According to DFT-HSE06, orthorhombic ordered Mg0.5Cd0.5Se0.5S0.5 [Pmm2] has a longest distance from Se to its first shell of neighbours of 2.800 Å.
According to DFT-r2SCAN, cubic SrHfF6 [Fm-3m] (fixed CaHfF6 cell) (remark: without LO-TO splitting) has a top optical phonon of 717 cm⁻¹.
According to DFT-r2SCAN, monoclinic MgV2I6 [C2/m] has a largest spin moment on one atom of 2.804 μB.
At the DFT-PBEsol level, orthorhombic Ag3Sb [Pmmn] ((010)-plane biaxial strain: +0.75%) shows a calculated band gap of 0.00 eV. When unstrained Ag3Sb (phase not stated) is measured, the band gap is 0 eV (metallic, no gap).
According to DD-r2SCANH, orthorhombic magnesium metagermanate [Cmcm] (fixed MgSiO3 cell) has a calculated band gap of 7.84 eV. In the lab, unstrained MgGeO3 (Pbca) shows an optical gap of 5.68 eV (polycrystal, 295 K, diffuse reflectance).
At the PET-OMAD-S (machine-learned potential) level, rhombohedral Ca2Pt3Cu [R-3m] shows a shear modulus (Hill average) of 55.18 GPa, a Young's modulus (Hill average) of 143.8 GPa, an elastic constant C11 of 225.2 GPa, an elastic constant C12 of 89.79 GPa, an elastic constant C13 of 68.48 GPa and an elastic constant C33 of 197.0 GPa.
At the HISS level, rhombohedral LaRhF6 [R-3] shows a calculated band gap of 5.86 eV.
At the DFT-PBEsol level, rhombohedral Na2PbGeCl6 [R3] shows an elastic constant C13 of 14.65 GPa, an elastic constant C33 of 25.92 GPa, an elastic constant C44 of 8.71 GPa, a Poisson's ratio (Hill average) of 0.350, a longitudinal speed of sound in a polycrystal of 2.820 km/s and a transverse speed of sound in a polycrystal of 1.356 km/s.
According to SOGGA11, BaPdSn3 [Fmm2] has a volume of 28.4 Å³ per atom.
According to PET-OMAD-S+D3(BJ) (machine-learned potential), tetragonal Cu2GaBS4 [I-4] (uniaxial strain ε = +3% along [100]) has a volume of 15.6 Å³ per atom.
At the DFT-HSE06 level, hexagonal Mg3PtAl3Ge2 [P-62m] shows a bulk modulus of 88 GPa.
According to PET-OMAD-S (machine-learned potential), InGaBAlP4 [Pm] (remark: without LO-TO splitting) has a top optical phonon of 623 cm⁻¹.